{"compound": "rutile CrO₂", "method": "TPSS", "total magnetic moment per atom [μB/atom]": 0.67, "lab value": "saturation moment per atom = 0.667 μB (tetragonal, low temperature)"}
{"compound": "Zn₃Cd₃STe₅", "space_group": "P3m1", "system": "at the lattice parameters of Hg₃Zn₃STe₅", "method": "DFT (r2SCAN)", "average nearest-neighbor distance [Å]": 2.652, "mean distance d_avg of the 4 nearest atoms from the Cd site [Å]": 2.738}
{"compound": "In₃Ni₂", "space_group": "P3̄m1", "system": "under biaxial strain of +0.5% in the (112̄0) plane", "method": "DFT (LDA)", "remark": "doubtful", "strain-induced change in total energy [meV per atom]": 0.455}
{"compound": "InN", "method": "PBE+D3", "remark": "doubtful", "c44 [GPa]": 46.26, "ν (Hill average)": 0.320, "hardness (Vickers, empirical estimate) [GPa]": 7.950, "isotropic aggregate VP [km/s]": 5.409, "transverse wave speed cT in a polycrystalline solid [km/s]": 2.782, "Debye temperature ΘD from the average sound velocity [K]": 370.2, "lab value": "Vickers hardness = 11.2 GPa, Debye temperature = 660 K (calorimetric, fit over narrow temperature range, heat capacity Debye fit); InN (P63mc): C44 = 55 GPa (film, grazing-incidence inelastic x-ray scattering)"}
{"compound": "ordered Ge₀.₂₅Si₀.₇₅", "space_group": "P2₁/m", "system": "under an applied pressure of 4.5 GPa", "method": "DFT (r2SCAN)", "volume [A^3/atom]": 19.9}
{"compound": "Mn2PtNi5", "space_group": "Cmmm", "system": "-1% uniaxial strain along [100]", "method": "DFT (PBEsol)", "longest Ni–X distance (X = first-shell neighbor) [Å]": 2.606, "average transverse strain [%]": 0.385}
{"compound": "Al₂CoIr", "space_group": "P4/mmm", "system": "uniaxial strain ε = +1% along [110]", "method": "rSCAN", "density of states N(E) averaged over approximately EF ± 0.2 eV [states/eV per atom]": 0.195, "average Fermi velocity [10⁵ m/s]": 6.806, "spin polarization near EF [%]": 37.61, "largest on-site spin moment [μB]": 0.571}
{"compound": "Ca₂OsLiO₆", "space_group": "Fm3̄m", "method": "WC", "density of states N(E) averaged over approximately EF ± 0.2 eV [states/eV per atom]": 0.399}